{"compound": "LaInS2", "space_group": "Pmma", "method": "DFT-HSE06", "lowest q = 0 optical phonon frequency ν_opt (minus sign if imaginary) [cm^-1]": -89.65}
{"compound": "rhombohedral bismuth ferrite", "system": "-0.5% [0001] uniaxial strain", "method": "DD-PBE0", "calculated bandgap energy [eV]": 2.04}
{"compound": "K2RbTlI4", "space_group": "P2/m", "method": "DFT-r2SCAN", "average distance from the Rb site to its 6 nearest neighbors [angstrom]": 3.639}
{"compound": "Hf3In3Al2", "space_group": "P-62m, no. 189", "method": "DFT-r2SCAN", "mass density [g/cm3]": 9.477, "mean nearest-neighbor separation [angstrom]": 2.887, "lattice constant a [angstrom]": 7.644, "unit-cell edge length c [angstrom]": 3.234, "average distance from the Hf site to its 12 nearest neighbors [angstrom]": 3.056}
{"compound": "PSe2", "space_group": "C2, no. 5", "method": "HSE06+D3(BJ)", "calculated direct gap E_g,dir [eV]": 2.192}
{"compound": "ZrTi2N3", "space_group": "P4/nmm, no. 129", "method": "DFT-PBEsol", "calculated bandgap energy [eV]": 0.00}
{"compound": "CaO2 (calcium peroxide)", "space_group": "Pna2_1, no. 33", "system": "(001) plane strained biaxially by -1%", "method": "vdW-DF-cx", "calculated direct gap E_g,dir [eV]": 3.492}
{"compound": "NaGeP", "space_group": "P6_3mc, no. 186", "method": "PET-OMAD-S (machine-learned potential)", "atomic volume [Å³/atom]": 21.3}
{"compound": "Y3CuPbS7", "space_group": "P6_3, no. 173", "method": "DFT-r2SCAN", "CBM effective mass [m_0]": 0.52}
{"compound": "MgTe (magnesium telluride)", "space_group": "F-43m, no. 216", "experiment": "MgTe (P63mc): volume 33.00 Å³/atom (diffraction)", "method": "DFT-r2SCAN", "atomic volume [Å³/atom]": 33.7}
{"compound": "Rb2TaF4", "space_group": "Fmmm", "method": "WC", "N(E) within ~0.4 eV of E_F [states/eV per atom]": 0.765}
{"compound": "ZrTa2C", "space_group": "P63/mmc", "method": "DFT-PBEsol", "remark": "without LO-TO splitting", "highest Γ-point phonon frequency [cm^-1]": 655}
{"compound": "ordered MgS0.25Se0.5Te0.25", "space_group": "P-4m2, no. 115", "system": "-0.8% [110] uniaxial strain", "method": "r2SCAN0", "calculated direct gap E_g,dir [eV]": 3.957}
{"compound": "ordered AlP0.6As0.4", "space_group": "Imm2, no. 44", "method": "PET-OMAD-S (machine-learned potential)", "ΔE_f [eV atom⁻¹]": -0.51}
{"compound": "NiIr3Co4", "space_group": "C222, no. 21", "method": "DFT-PBEsol", "remark": "doubtful: it relaxed to a cell whose proportions differ from the given one's by over 8%", "atomic volume [Å³/atom]": 11.8}
{"compound": "Ba2PbSnSe3S", "space_group": "Pm", "system": "on the lattice of Ba2CaSnSe3S", "method": "DFT-r2SCAN", "lowest q = 0 optical phonon frequency ν_opt (minus sign if imaginary) [cm^-1]": 28.93}
{"compound": "ordered Cs0.5Rb0.5InO2", "space_group": "I-4, no. 82", "method": "DFT-r2SCAN", "orientationally averaged effective hole mass (harmonic average) [m_0]": 2.255, "highest Gamma-point phonon wavenumber of the calculated cell [cm^-1]": 675.1}
{"compound": "SrCa2S3", "space_group": "P-3m1, no. 164", "method": "DFT-r2SCAN", "atomic volume [Å³/atom]": 24.6}
{"compound": "Pb3HgSe2Te2", "space_group": "R3m, no. 160", "method": "DFT-r2SCAN", "calculated direct gap E_g,dir [eV]": 1.078}
{"compound": "K5CuSbAs", "space_group": "R3m", "method": "DFT-HSE06", "mass density [g/cm3]": 2.787, "mean nearest-neighbor separation [angstrom]": 3.071, "lattice constant a [angstrom]": 5.848, "unit-cell edge length c [angstrom]": 27.51, "K-site bond distance averaged over the first neighbor shell [angstrom]": 3.925}
{"compound": "In2SSe2", "space_group": "C2/m, no. 12", "method": "PET-MAD-S 1.6 (machine-learned potential)", "ΔE_f [eV atom⁻¹]": -0.69}
{"compound": "Nb8Ag", "space_group": "I4/mmm, no. 139", "system": "under biaxial strain of +1% in the (001) plane, other dimensions fixed", "method": "DFT-r2SCAN", "N(E) within ~0.2 eV of E_F [states/eV per atom]": 0.953, "E_strained − E_unstrained [meV/atom]": 4.175, "average in-plane normal stress (+ tensile, − compressive) [GPa]": 3.559}
{"compound": "ordered Si0.25Ge0.75", "space_group": "R3m, no. 160", "method": "DFT-r2SCAN", "atomic volume [Å³/atom]": 22.1}
{"compound": "CuAu-ordered copper gallium sulfide", "system": "lattice fixed to that of CuAlS2", "experiment": "unstrained CuGaS2 (chalcopyrite, I-42d): band gap 2.43 eV", "method": "M11", "calculated direct gap E_g,dir [eV]": 6.733}
{"compound": "MnRuPtAl", "space_group": "F-43m", "method": "DFT-r2SCAN", "C12 [GPa]": 157.0, "C44 [GPa]": 132.8, "largest single-site spin moment (m_max) [μ_B]": 3.780, "Voigt-Reuss-Hill Poisson ratio ν_VRH": 0.282, "longitudinal sound velocity v_l (polycrystalline) [km s⁻¹]": 5.526, "isotropic aggregate V_S [km s⁻¹]": 3.042}
{"compound": "ordered Ge0.6Si0.4", "space_group": "R-3m, no. 166", "method": "DFT-r2SCAN", "ΔE_f [eV atom⁻¹]": 0.01}
{"compound": "Y4Zr2C5N", "space_group": "Cm, no. 8", "method": "DFT-HSE06", "calculated bandgap energy [eV]": 0.00}
{"compound": "Ta4ZnPd5", "space_group": "Cmmm, no. 65", "method": "DFT-PBEsol", "Debye temperature (elastic) [K]": 293.6}
{"compound": "SrGaP", "space_group": "P4/nmm, no. 129", "method": "DFT-PBEsol", "N(E) within ~0.2 eV of E_F [states/eV per atom]": 0.227}
{"compound": "ZrNbAs2", "space_group": "P63mc", "method": "DFT-PBEsol", "bulk modulus B_0 [GPa]": 144}
{"compound": "Au2AgInSb", "space_group": "P3m1", "method": "DFT-HSE06", "remark": "doubtful: it relaxed to a cell whose proportions differ from the given one's by over 8%; without LO-TO splitting", "highest Γ-point phonon frequency [cm^-1]": 119}
{"compound": "CdGa4Sb4Te", "space_group": "R3m", "system": "on the lattice of CdGa4Bi4Te", "method": "DFT-PBEsol", "lowest q = 0 optical phonon frequency ν_opt (minus sign if imaginary) [cm^-1]": 28.84}